Computed values

At the PBEsol level, zinc-blende ZnSe ((111) plane strained biaxially by +2%) shows a GH of 28.54 GPa, an E_Hill of 73.50 GPa, an E(ε) − E(0) of 6.142 meV atom⁻¹, an average in-plane stress (tensile positive) of 2.420 GPa and a Hill-averaged Poisson ratio of 0.288. When unstrained ZnSe (F-43m) is measured, the shear modulus is 29.1 GPa and the Young's modulus is 67 GPa (polycrystal, standard CVD). When unstrained ZnSe (zinc blende, F-43m) is measured, the Poisson's ratio is 0.28.
According to PET-OMat-S (machine-learned potential), cadmium(II) telluride in P63/mmc has a relative energy vs. the sphalerite-type polymorph of 213.4 meV atom⁻¹.